DFT results

Task: estimate the HSE06+D3(BJ) result for C8H9NSe (No. 2) (remark: doubtful: the cell isn't fully relaxed).
Answer: volume 10.4 Å³ per atom

Q: What does r2SCAN meta-GGA give for Y2AgCd (No. 123) (+3.6% biaxial strain in the (001) plane)?
A: The density of states within about 0.2 eV of the Fermi level is 0.716 states/eV per atom, the mean Fermi velocity is 4.225 10⁵ m/s and the mean in-plane stress, positive in tension is 3.186 GPa.

Q: What does HSE06 hybrid DFT give for KBaAs (No. 216)?
A: The density is 3.504 g/cm³, the mean distance to the nearest neighbour is 3.382 Å, the lattice constant a is 7.811 Å and the mean distance from the As site to its 8 nearest neighbours is 3.382 Å.

Q: What does r2SCAN meta-GGA give for Co2CuAl3 (No. 123) (+1.5% biaxial strain in the (100) plane)?
A: The density of states within about 0.2 eV of the Fermi level is 0.388 states/eV per atom, the energy relative to the unstrained cell is 4.790 meV/atom and the mean in-plane stress, positive in tension is 4.242 GPa.

Q: What does r2SCAN meta-GGA give for CsCoO2 (Fd-3m)?
A: The density of states within about 0.2 eV of the Fermi level is 0.262 states/eV per atom, the spin polarisation near the Fermi level is -98.41 % and the largest spin moment on one atom is 2.908 μB.
Experimentally, CsCoO2 (Cmce) has an ordered moment of 2.628 μB (for Co, 300 K, neutron powder diffraction).

Q: What does r2SCAN meta-GGA give for InSnP (I4mm)?
A: The formation energy is 0.21 eV per atom.

Q: What does r2SCAN meta-GGA give for V4Ni3 (No. 191)?
A: The bulk modulus is 225 GPa.

Task: estimate the DFT (PBEsol) result for Co2Pd3Pt4 (No. 12).
Answer: density 16.07 g/cm³, mean distance to the nearest neighbour 2.623 Å, lattice constant a 11.42 Å, lattice constant b 3.827 Å, lattice constant c 6.065 Å and β of the conventional cell 108.3 °

Task: estimate the PET-OMat-S (machine-learned potential) result for V5Se4 (No. 87) (at 12 GPa).
Answer: volume 14.7 Å³ per atom

Q: What does GLLB-SC give for anti-K2NiF4-type K4OBr2 (+3% uniaxial strain along [110])?
A: The calculated band gap is 4.41 eV.

Task: estimate the optB88-vdW result for KAlSiO4 (No. 82) (-1.5% biaxial strain in the (001) plane).
Answer: hole mass (harmonic mean over directions) 2.411 m_e

Task: estimate the r2SCAN meta-GGA result for ordered In0.5Ga0.5Bi (No. 12) (+1.6% biaxial strain in the (001) plane).
Answer: lattice constant a 7.072 Å, lattice constant b 5.516 Å, lattice constant c 11.89 Å, density 8.633 g/cm³, mean distance to the nearest neighbour 2.901 Å and shortest distance from In to its first shell of neighbours 2.856 Å

Q: What does PET-OMat-S (machine-learned potential) give for MnSn2 (manganese distannide) (No. 140) (+2.4% biaxial strain in the (110) plane)?
A: The energy relative to the unstrained cell is 11.87 meV/atom and the mean in-plane stress, positive in tension is 3.681 GPa.

Q: What does r2SCAN meta-GGA give for LaScGeN2O2 (No. 156) (remark: doubtful: the cell is unstable against strain in DFT)?
A: The elastic constant C11 is 134.0 GPa, the elastic constant C12 is 87.16 GPa, the elastic constant C13 is 83.37 GPa, the elastic constant C33 is 246.4 GPa and the elastic constant C44 is -6.94 GPa.

Task: estimate the r2SCAN meta-GGA result for hexagonal iron germanide (+1.5% uniaxial strain along [0001]).
Answer: net magnetic moment 1.13 μB per atom
Experiment gives FeGe (P213) a net moment of 0.5 μB/atom (on a bulk sample).

Task: estimate the HSE06 hybrid DFT result for RuRh2Al3 (No. 164) (on the lattice of RuNi2Al3).
Answer: density of states within about 0.2 eV of the Fermi level 0.152 states/eV per atom

Task: estimate the rev-vdW-DF2 result for OBr2 (No. 141) (at 0.5 GPa).
Answer: volume 22.1 Å³ per atom

Q: What does HSE06 hybrid DFT give for BeHg3S4 (No. 215)?
A: The volume is 22.5 Å³ per atom.

Q: What does HSE06 hybrid DFT give for In2Si2O7 (P21/c) (on the lattice of Y2Si2O7)?
A: The calculated smallest direct gap is 3.926 eV.

Q: What does r2SCAN meta-GGA give for Ba4PtSeI2 (No. 10)?
A: The mean distance from the Se site to its 6 nearest neighbours is 3.286 Å.

Q: What does MACE-MPA-0 (machine-learned potential) give for K2ZrTaN6 (No. 225)?
A: The formation energy is 0.18 eV per atom.

Q: What does HSE06 hybrid DFT give for BeCu2PbSe4 (Ama2) (+3% shear strain between [010] and [001])?
A: The calculated band gap is 0.00 eV.

Task: estimate the DFT (PBEsol) result for Co2NiGa (No. 123) (spins parallel).
Answer: density of states within about 0.4 eV of the Fermi level 1.229 states/eV per atom, spin polarisation near the Fermi level -66.80 % and largest spin moment on one atom 1.358 μB

Q: What does HSE06 hybrid DFT give for orthorhombic cesium lead bromide (No. 62) (-2.4% uniaxial strain along [010])?
A: The calculated band gap is 3.87 eV.